When Mg2CdSnO4 (space group Pm) (at 2 GPa) is calculated with HSE06@PBE, the computed energy gap is 1.23 eV. When L10 FePt (space group No. 123) (-0.8% biaxial strain parallel to (001)) is calculated with GGA-PBE, the magnetic moment per atom is 1.62 Bohr magnetons per atom. Experiment gives unstrained FePt (P4/mmm) a net moment of 1.7 μB/atom. We ran PET-MAD-S 1.6 (machine-learned potential) on Ta<sub>2</sub>NbN<sub>3</sub> (space group No. 44) and found that its K<sub>0</sub> is 272 GPa. When ordered Hf<sub>0.5</sub>Ti<sub>0.5</sub>Si<sub>0.5</sub>Ge<sub>0.5</sub> (space group No. 25) (6 GPa) is calculated with GGA-PBE, the longest Hf–neighbour distance in the first coordination sphere is 3.024 Å and the (V − V<sub>0</sub>)/V<sub>0</sub> is -5.073 %. We ran GGA-PBE on rock salt NaF (space group No. 225) (+1% strain applied along the [110] axis) and found that its elastic strain energy is 0.136 meV atom⁻¹ and its uniaxial normal stress (compression negative) is 0.684 GPa. When h-BN (space group No. 194) (+2% strain along [11-20], no Poisson relaxation) is calculated with GW (G₀W₀@PBE), the computed minimum vertical band gap is 5.007 eV. When BN (hexagonal (h-BN), P63/mmc) is measured, the smallest direct gap is 6.4 eV (film, 300 K, photocurrent spectroscopy). When K<sub>2</sub>IrF<sub>6</sub> (space group No. 164) is calculated with r²SCAN, the magnetic moment per atom is 0.11 Bohr magnetons per atom. We ran GGA-PBE on ordered Mg<sub>0.5</sub>Zn<sub>0.5</sub>I<sub>2</sub> (space group No. 141) and found that its volumetric mass density is 4.725 g/cm^3, its ⟨d<sub>NN</sub>⟩ is 3.241 Å, its lattice constant a is 7.484 Å, its cell parameter along the c axis is 14.99 Å and its average of the 4 shortest interatomic distances from the I site is 3.242 Å. When pyrite-type MgTe2 (space group Pa-3) (+0.75% biaxial strain in the (111) plane) is calculated with HSE06@PBE, the computed energy gap is 1.79 eV. When cubic SrTiO3 (space group Pm-3m) (+2% uniaxial strain along [110], other dimensions held) is calculated with HSE, the computed minimum vertical band gap is 3.592 eV. As measured, unstrained SrTiO3 (cubic perovskite, Pm-3m) has a smallest direct gap of 3.75 eV (Γ-Γ). We ran GGA-PBE on HfTaC<sub>2</sub> (space group No. 123) and found that its electronic DOS in a window of about ±0.2 eV centered on the Fermi energy is 0.272 states/eV per atom, its average Fermi velocity is 7.960 10⁵ m/s, its arithmetic mean of the Voigt and Reuss shear moduli is 206.2 GPa, its Hill Young's modulus E<sub>H</sub> is 497.6 GPa, its C11 is 545.1 GPa and its C12 is 183.1 GPa. In experiments on HfTaC2 (alloy, Fm-3m), the Young's modulus is 523.8 GPa. When TaN (space group No. 194) is calculated with LDA (remark: doubtful: it includes the strain energy of another functional's geometry), the ΔH<sub>f</sub> is -1.46 eV/atom. Experiment gives TaN (hexagonal) a formation enthalpy of -251 kJ/mol (298 K). We ran PET-OMAD-S (machine-learned potential) on InAl<sub>2</sub>As<sub>3</sub> (space group No. 156) and found that its C44 is 26.16 GPa, its ν<sub>H</sub> is 0.290, its Vickers hardness predicted by an empirical model is 4.596 GPa, its longitudinal sound speed in the polycrystalline material is 4.817 km s⁻¹, its speed of sound (shear waves, polycrystal) is 2.621 km s⁻¹ and its Debye temperature derived from elastic moduli is 299.4 K. We ran GGA-PBE on ZrTiN (space group No. 65) and found that its longest N–neighbour distance in the first coordination sphere is 2.249 Å. When HfZrO4 (space group P-4m2) (+1.6% biaxial strain in the (110) plane, other dimensions held) is calculated with GW (G₀W₀@PBE), the computed energy gap is 5.85 eV. When ordered InAs<sub>0.625</sub>Sb<sub>0.375</sub> (space group No. 25) (Pmm2 chemical order, 38% hetero-pairs) is calculated with PET-OMat-S (machine-learned potential), the cell volume per atom is 32.2 A^3/atom. We ran GGA-PBE on Hf<sub>4</sub>CN<sub>3</sub> (space group No. 12) (-1.5% biaxial strain parallel to (001)) and found that its lattice constant a is 10.54 Å, its lattice parameter b is 3.180 Å, its cell parameter along the c axis is 5.645 Å, its volumetric mass density is 13.69 g/cm^3, its ⟨d<sub>NN</sub>⟩ is 2.247 Å and its smallest first-neighbour distance of carbon is 2.246 Å. We ran GGA-PBEsol on SrLa<sub>2</sub>Cu<sub>2</sub>O<sub>6</sub> (space group No. 139) (-3% strain applied along the [100] axis) and found that its cell parameter along the c axis is 19.87 Å, its volumetric mass density is 6.876 g/cm^3, its ⟨d<sub>NN</sub>⟩ is 2.102 Å, its smallest first-neighbour distance of oxygen is 1.856 Å, its longest O–neighbour distance in the first coordination sphere is 2.335 Å and its ⟨ε<sub>⊥</sub>⟩ is 0.822 %. Experimentally, unstrained SrLa2Cu2O6 (I4/mmm) has a = 3.865, c = 19.941 Å. We ran SevenNet-0 (machine-learned potential) on Heusler FeCo2Ge (space group Fm-3m) and found that its lowest Γ-point phonon frequency excluding acoustic modes (imaginary reported as negative) is 71.75 cm^-1. When La<sub>2</sub>ScBiO<sub>6</sub> (space group No. 225) is calculated with AM05 (remark: doubtful: the gap is so narrow that the bands may be crossed or inverted), the computed minimum vertical band gap is 0.486 eV. When SiCO4 (space group C2) (at 5 GPa) is calculated with GGA-PBEsol, the longest O–neighbour distance in the first coordination sphere is 1.613 Å and the (V − V<sub>0</sub>)/V<sub>0</sub> is -14.29 %. We ran GGA-PBEsol on antifluorite Rb<sub>2</sub>Se (space group No. 225) and found that its cell volume per atom is 41.7 A^3/atom. In experiments on it, the volume is 42.97 Å³/atom (diffraction). We ran GGA-PBE on TiVO4 (space group I-4m2) (+1.2% biaxial strain in the (001) plane) and found that its electronic DOS in a window of about ±0.2 eV centered on the Fermi energy is 0.555 states/eV per atom, its spin polarization around the Fermi energy is 94.81 %, its largest single-site spin moment (m<sub>max</sub>) is 0.972 μ_B, its elastic strain energy is 2.589 meV atom⁻¹ and its mean in-plane stress σ<sub>∥</sub> (positive = tensile) is 3.270 GPa. We ran r²SCAN on alpha-LiGaO2 (space group R-3m) (+2.4% uniaxial strain along [11-20], other dimensions held) and found that its harmonic average of the effective mass of holes over crystal directions is 1.617 m_e, its elastic strain energy is 4.897 meV atom⁻¹ and its uniaxial normal stress (compression negative) is 8.067 GPa. When Sr<sub>2</sub>LaNiO<sub>5</sub> (space group No. 36) is calculated with PBE+U, the ΔH<sub>f</sub> is -2.70 eV/atom. When ordered Ge<sub>0.75</sub>Si<sub>0.25</sub> (space group No. 187) (-1% strain applied along the [0001] axis) is calculated with GFN1-xTB (tight binding), the cell volume per atom is 23.6 A^3/atom. We ran GGA-PBE on ordered Mg<sub>0.5</sub>Zn<sub>0.5</sub>O (space group No. 156) (+2.4% biaxial strain parallel to (0001)) and found that its static dielectric constant is 8.4. We ran rSCAN on TiO<sub>2</sub> (space group No. 152) and found that its cell volume per atom is 19.7 A^3/atom. Measurements on TiO2 (P42/mnm) find a volume of 10.38 Å³/atom (diffraction). We ran HSE on SnSi<sub>5</sub> (space group No. 156) (-1.2% biaxial strain parallel to (0001)) and found that its computed minimum vertical band gap is 1.186 eV. We ran AM05 on B<sub>4</sub>As<sub>3</sub>Sb (space group No. 8) ((001)-plane biaxial strain: -3%, cell clamped out of plane) and found that its elastic strain energy is 28.90 meV atom⁻¹ and its mean in-plane stress σ<sub>∥</sub> (positive = tensile) is -11.11 GPa. When BiSb<sub>3</sub>Si<sub>4</sub>O<sub>14</sub> (space group No. 166) is calculated with HSE06@PBE, the computed energy gap is 2.94 eV. We ran r²SCAN on ordered SrHf<sub>0.5</sub>Ti<sub>0.5</sub>O<sub>3</sub> (space group No. 25) and found that its effective mass of electrons is 1.34 m_e.